First-principles data

cubic BTO by DFT-LDA (remark: doubtful) => ρ 6.301 g cm⁻³ [observed: density = 6.02 g/cm³ (cubic)]
monoclinic SnSSe (Cm, No. 8), atomically thin sheet, 2 ML by HSE => computed E_gap 1.52 eV [observed: SnSSe (alloy, P-3m1): band gap = 1.59 eV (nanostructure, diffuse reflectance)]
β-InSe (P63/mmc), sheet, 1 layer by rVV10 => ionisation energy 6.08 eV
trigonal YSc2N3 (P-3m1, No. 164), point defect C_N (site 3 of 3), dopant: C, 16.7% by GGA-PBEsol (remark: doubtful) => net magnetic moment of the simulation cell (spin only) 0.102 Bohr magnetons, highest spin magnetic moment among all atomic sites 0.078 Bohr magnetons
trigonal vanadium diselenide (VSe2) (P-3m1, No. 164), atomically thin sheet, 4 ML by vdW-DF-cx => magnetic moment per atom 0.13 μB per atom
rhombohedral La2LiAg3 (R-3m, No. 166) by PET-OMAD-S (machine-learned potential) => θD from the mean sound velocity 246.5 K
3R-niobium disulfide (R3m, No. 160) by rev-vdW-DF2 => density of states within about 0.2 eV of the Fermi energy 0.941 states/eV per atom, mean Fermi velocity ⟨vF⟩ 2.241 10⁵ m/s
orthorhombic Sc2Pb4NbBiO12 (Pmm2, No. 25) by r²SCAN => heat of formation -2.16 eV/atom
orthorhombic ordered GeS0.5Se0.5 (Pmc21, No. 26), atomically thin sheet, thickness 1 layer by HSE06@PBE => computed E_gap 1.82 eV [observed: bulk GeS0.5Se0.5 (alloy, Pnma): band gap = 1.28 eV (optical absorption)]
SrAgAs (P63/mmc), neutral Ag vacancy, 24-atom cell, from the pure elements by WC (remark: doubtful: it includes the strain energy of another functional's geometry) => defect formation energy 0.51 eV
monoclinic In2GeSiO7 (Cm, No. 8) by MACE-MPA-0 (machine-learned potential) => VRH shear modulus G 51.88 GPa, Hill Young's modulus EH 137.3 GPa, Poisson's ratio (Hill) 0.323, polycrystalline longitudinal sound velocity 6.202 km s⁻¹, vt (polycrystal) 3.172 km s⁻¹, θD from the mean sound velocity 450.5 K
orthorhombic In3N2As (Imm2, No. 44), (100) surface plane, 3.7 Å thick layer by DFT-LDA => ionisation energy 5.34 eV
tetragonal CaFe2PAs (I4mm, No. 107), (100) surface plane, 7.8 Å thick layer by GGA-PBE (remark: doubtful) => vacuum work function 4.16 eV
rhombohedral ordered CaSi1.25Ge0.75 (R3m, No. 160) by PET-OMat-S (machine-learned potential) => volume 23.3 Å³/atom
orthorhombic BiNbTe4 (Pmn21, No. 31), (100) surface plane, 5.7 Å thick layer by GGA-PBEsol => E_vac − E_CBM 4.52 eV
tetragonal lanthanum copper oxyselenide (LaCuOSe) (P4/nmm, No. 129) by GGA-PBEsol => lattice parameter a 4.017 Å, cell length c 8.624 Å, ρ 7.096 g cm⁻³, average nearest-neighbor distance ⟨dNN⟩ 2.420 Å, minimum nearest-neighbour distance 2.358 Å [observed: a = 4.067, c = 8.797 Å (powder, X-ray diffraction)]